Task: estimate the DFT (r2SCAN) result for orthorhombic Ni5Al3 (Cmmm, orthorhombic).
Answer: mean atomic volume 11.3 Å^3/atom

Task: estimate the DFT (r2SCAN) result for cubic Hg4SeF6 (Fd-3m, cubic).
Answer: mean atomic volume 17.5 Å^3/atom

Task: estimate the DFT (r2SCAN) result for double perovskite Ba2HoRuO6.
Answer: mean atomic volume 14.5 Å^3/atom
Experimentally, Ba2HoRuO6 (Fm-3m) has a volume of 14.51 Å³/atom (diffraction).

Q: What does DFT (r2SCAN) give for KAgF3 (P21/c)?
A: The mean atomic volume is 15.9 Å^3/atom.
Measurements on KAgF3 (Cmmm) find a volume of 16.10 Å³/atom (diffraction).